{"compound": "FeNiSi4", "space_group": "R-3m", "system": "neutral Si-on-Ni antisite, 24-atom cell, from the pure elements", "method": "SevenNet-l3i5 (machine-learned potential)", "formation energy [eV]": 2.20}
{"compound": "orthorhombic Sn2Si9Ge", "space_group": "Fmm2", "method": "PBE", "volume [Å³ per atom]": 24.3}
{"compound": "orthorhombic ordered Mg0.25Zn0.75O", "space_group": "Cmc21", "method": "AM05", "hole mass (harmonic mean over directions) [m_e]": 0.708}
{"compound": "TiMo3C2N2", "space_group": "P-3m1", "system": "Se substituting for C, 1 in 8", "method": "PBEsol", "lattice constant a [Å]": 2.900, "lattice constant c [Å]": 11.38, "mean distance from the doped site to its 6 nearest neighbours [Å]": 2.345, "change in volume per atom [%]": 3.496}
{"compound": "K2MgH2F2", "space_group": "I4/mmm", "system": "(001) surface, 19.9 Å film", "method": "PBE", "ionization potential [eV]": 4.28}
{"compound": "tetragonal Nb5Se4", "space_group": "I4/m", "system": "neutral niobium vacancy (12-fold site), supercell size: 27 atoms, chemical potential limit: Nb-rich", "method": "PBEsol", "formation energy [eV]": 1.91}
{"compound": "rhombohedral AlBN2", "space_group": "R3m", "system": "(11-20) facet, 7.1 Å thin film", "method": "HSE06@PBE", "ionization potential [eV]": 5.75}
{"compound": "SnGe7", "space_group": "Pmm2", "system": "neutral Sn vacancy, 32-atom cell", "method": "GFN1-xTB (tight binding)", "density of states within about 0.4 eV of the Fermi level [states/eV per atom]": 0.291}
{"compound": "monoclinic WMo2C3", "space_group": "Cm", "system": "(010) facet, 7.2 Å thin film", "method": "r2SCAN", "density of states within about 0.2 eV of the Fermi level [states/eV per atom]": 0.414}
{"compound": "silicon(IV) oxide", "system": "film with its surfaces parallel to the (001) planes, approx. thickness 9 Å, S instead of the outermost O", "method": "LDA", "electron affinity [eV]": 4.44}
{"compound": "monoclinic InGa2N3", "space_group": "Cm", "system": "(010) facet, 5.0 Å thin film", "method": "PBE", "electron affinity [eV]": 4.46}
{"compound": "orthorhombic TiNiAl4", "space_group": "Amm2", "system": "(010) facet, 3.9 Å thin film", "method": "rSCAN", "density of states within about 0.2 eV of the Fermi level [states/eV per atom]": 0.566}
{"compound": "TaNbRu2", "space_group": "P4/mmm", "system": "(110) surface, 6.5 Å film", "method": "r2SCAN", "work function [eV]": 4.64}
{"compound": "W2MoCrN4", "space_group": "Cm", "method": "SevenNet-l3i5 (machine-learned potential)", "shear modulus (Hill average) [GPa]": 121.8, "Young's modulus (Hill average) [GPa]": 324.4}
{"compound": "corundum-type In2O3", "space_group": "R-3c", "system": "(10-11) surface, 6.9 Å film", "method": "PBE", "electron affinity [eV]": 6.22, "measured": "In2O3 (Ia-3): electron affinity 4.5 eV"}
{"compound": "rock-salt NaF", "space_group": "Fm-3m", "system": "(001) surface, 11.4 Å film", "method": "r2SCAN", "electron affinity [eV]": 0.53}
{"compound": "cubic VGe3", "space_group": "Pm-3n", "system": "neutral vanadium vacancy, supercell size: 32 atoms, chemical potential limit: Ge-rich", "method": "MACE-MPA-0 (machine-learned potential)", "formation energy [eV]": 1.53}
{"compound": "orthorhombic Hg2Zn3SeTe4", "space_group": "Imm2", "method": "LDA", "bulk modulus [GPa]": 54}
{"compound": "orthorhombic TaTi3Si3Ge", "space_group": "Pmm2", "system": "neutral silicon-on-titanium antisite (site 3 of 3), supercell size: 32 atoms", "method": "r2SCAN", "mean outward shift of the defect site's first shell of neighbours [Å]": 0.041, "largest shift of a host atom [Å]": 0.382}
{"compound": "tetragonal ordered Al0.75In0.25", "space_group": "I4/mmm", "method": "LDA", "density of states within about 0.4 eV of the Fermi level [states/eV per atom]": 0.407}
{"compound": "trigonal Mg2CdZnO4", "space_group": "P3m1", "system": "(11-20) facet, 8.2 Å thin film", "method": "LDA", "surface energy [J/m²]": 1.23}
{"compound": "monoclinic Fe3CoPdNi", "space_group": "Cm", "system": "(010) facet, 7.2 Å thin film", "method": "PET-OMat-S (machine-learned potential)", "surface energy [J/m²]": 2.17}
{"compound": "CsAuBr3 perovskite", "space_group": "I4/mmm", "system": "(100) facet, 15.9 Å thin film", "method": "HSE06@PBE", "calculated smallest direct gap [eV]": 1.727, "measured": "bulk CsAuBr3 (distorted perovskite, I4/mmm): optical gap 1.6 eV (optical reflectivity)"}
{"compound": "trigonal Na14Mn2O9", "space_group": "P-3", "system": "neutral sodium vacancy (site 1 of 3), supercell size: 25 atoms", "method": "r2SCAN", "mean outward shift of the defect site's first shell of neighbours [Å]": 0.198, "largest shift of a host atom [Å]": 0.242}
{"compound": "orthorhombic TaMoCo2", "space_group": "Pmmm", "system": "(110) facet, 8.6 Å thin film", "method": "r2SCAN", "remark": "doubtful: it includes the strain energy of another functional's geometry", "surface energy [J/m²]": 2.73}
{"compound": "AuBe5-type LuCu5", "system": "zinc replacing copper (6-fold site), 1 of 20 replaced", "method": "PET-OMAD-S (machine-learned potential)", "substitution energy [eV]": -0.29}
{"compound": "rhombohedral scandium trichloride", "space_group": "R-3", "method": "PET-MAD-S 1.6+D3(BJ) (machine-learned potential)", "volume [Å³ per atom]": 25.8, "measured": "volume 26.11 Å³/atom (293 K, diffraction)"}
{"compound": "monoclinic HfZrTi2O8", "space_group": "P2", "method": "PBE", "mean electronic relative permittivity": 5.327, "long-wavelength refractive index (mean over directions)": 2.308}
{"compound": "trigonal TiMo2PtS8", "space_group": "P3m1", "system": "neutral sulfur vacancy (site 6 of 8), 36 atoms per supercell, pure elements as reference", "method": "PBE", "remark": "doubtful: it includes the strain energy of another functional's geometry", "formation energy [eV]": 2.91}
{"compound": "cubic ordered Na1.25Li0.75O", "space_group": "P-43m", "method": "LDA (VWN)", "remark": "doubtful: it includes the strain energy of another functional's geometry", "energy of mixing from Li2O and Na2O in the Fm-3m structure [meV/atom]": 118.4}
{"compound": "rhombohedral BiSbSeTe2", "space_group": "R3m", "system": "free-standing 2D crystal, 1 layer thick", "method": "r2SCAN", "calculated band gap [eV]": 1.01}
{"compound": "WMo4", "space_group": "Fmmm", "system": "(010) surface, 6.7 Å film", "method": "PBE", "calculated band gap [eV]": 0.00}